First-principles data

Within LDA+U, lithium nickel manganese oxide (Li2NiMn3O8) in R-3m (remark: not the ground state) is found to have a largest spin moment on one atom of 3.077 μB. Measurements on LiNi0.5Mn1.5O4 (P4332) find an ordered moment of 2.8 μB (for Mn, at 5 K, by neutron diffraction, on a powder).